Simulation summary

1. tetragonal CuLaOSe(100) surface [P4/nmm], slab thickness = 6.0 Å: HSE calculated energy band gap 1.85 eV [measured: bulk CuLaOSe (P4/nmm): band gap 2.8 eV (powder, diffuse reflectance absorption edge)]
2. orthorhombic TiZrH2 [Pmmm], neutral V_Zr center, 32 atoms per supercell: GGA-PBE mean density of states in a window of roughly ±0.4 eV centred on EF 0.637 states/eV per atom